Simulation summary

Within GGA-PBE, Co2PtPd in Pmmm is found to have a lowest optical phonon at the zone centre (negative if imaginary) of 87.72 cm⁻¹. Within GGA-PBEsol, a (010) slab of monoclinic InGaAl₂P₄ (indium gallium aluminum phosphide) in Cm (slab thickness = 5.9 Å) is found to have an ionization potential of 5.52 eV. Within PET-OMat-S (machine-learned potential), a (110) slab of tetragonal Mn-Pd-Ni-Al compound MnPdNiAl in P4mm (slab thickness = 8.3 Å) is found to have a surface energy of 1.43 J/m2. A neutral Nb vacancy (VNb) in orthorhombic ScNbB₂ (scandium niobium boride) in Pmn2₁ (32-site supercell, all Δμ = 0 relative to the elemental phases) was studied in GGA-PBEsol (remark: doubtful: it includes the strain energy of another functional's geometry), where its formation energy equals 4.68 eV. O substituting for N (site 4 of 4) in Hf3Zr3N4 in Cm (25% O) was studied in GGA-PBEsol, where its density of states within about 0.4 eV of the Fermi level equals 0.454 states/eV per atom. Within HSE, a neutral O vacancy (VO) (next to 2 Cd, 1 Sn and 1 Zn) in orthorhombic CdZnSnO₄ (cadmium zinc tin oxide) in Imma (calculated in a cell of 28 atoms) is found to have a theoretical widest gap near the Fermi level of 1.215 eV and a theoretical gap between filled and empty levels of 1.215 eV. P substituting for S in Al2CS in R3m (25% P) was studied in LDA, where its density of states within about 0.4 eV of the Fermi level equals 0.192 states/eV per atom. Within GGA-PBE, Ge substituting for P in Al2PAs in P3m1 (under +1.2% of biaxial strain in the (0001) plane, 1 in 9) is found to have a theoretical widest gap near the Fermi level of 1.606 eV and a theoretical gap between filled and empty levels of 0.000 eV. Within r²SCAN+D3(BJ), a (11-20) slab of trigonal In₂AlP₂As in P3m1 (slab thickness = 6.2 Å) is found to have an electron affinity of 4.62 eV. A neutral S vacancy (next to 3 Mo) in WMoS2Se2 in P3m1 (24-atom cell) was studied in HSE, where its theoretical widest gap near the Fermi level equals 0.410 eV and its theoretical gap between filled and empty levels equals 0.410 eV. In experiments on WMoS2Se2 (alloy, P63/mmc), the optical gap is 1.74 eV (nanostructure, UV-Vis absorbance). A (010) slab of orthorhombic InGaN₂ (indium gallium nitride) in Pmc2₁ (slab thickness = 17.5 Å) was studied in GGA-PBE, where its ionization potential equals 4.95 eV. A nanosheet of CdI2-type NiO₂ (layer count 2) was studied in PBE+D3(BJ), where its ionization potential equals 8.02 eV. A neutral Mo vacancy (VMo) in hexagonal MoSeTe in P6₃mc (24-site supercell, all Δμ = 0 relative to the elemental phases) was studied in LDA (remark: doubtful: it includes the strain energy of another functional's geometry), where its formation energy equals 3.77 eV. Within r²SCAN, N incorporated on the C sublattice (NC) in Zr₂CS MAX phase (sublattice concentration 1/8) is found to have a substitution energy of -1.20 eV. The (010) surface of HfMo in Cmmm (9.8 Å film) was studied in optB86b-vdW, where its density of states within about 0.2 eV of the Fermi level equals 1.136 states/eV per atom. Within LDA, the (010) surface of Ge2SiN4 in P21/m (6.0 Å film) is found to have a theoretical band gap of 1.40 eV.